First-principles data

MoGe11N16 (P2/m, monoclinic) by PBEsol+SOC (remark: doubtful: the moment doesn't fit the electron count, so bands are partly filled on this k-mesh) -> largest single-site spin moment (m_max) 1.385 μ_B, maximum on-site orbital magnetic moment (absolute value) 0.057 μ_B
VLi3OF5 (P1, triclinic) by r2SCAN+rVV10 -> largest single-site spin moment (m_max) 0.802 μ_B
lukechangite Ce2Na3C4O12F by r²SCAN -> largest single-site spin moment (m_max) 0.973 μ_B
ReMn3O6 (P2_1/c, monoclinic) by r2SCAN+rVV10 (remark: not the ground state; doubtful) -> largest single-site spin moment (m_max) 4.245 μ_B; vs experiment: ordered moment 4.5 μB (for Mn, 10 K, powder neutron diffraction)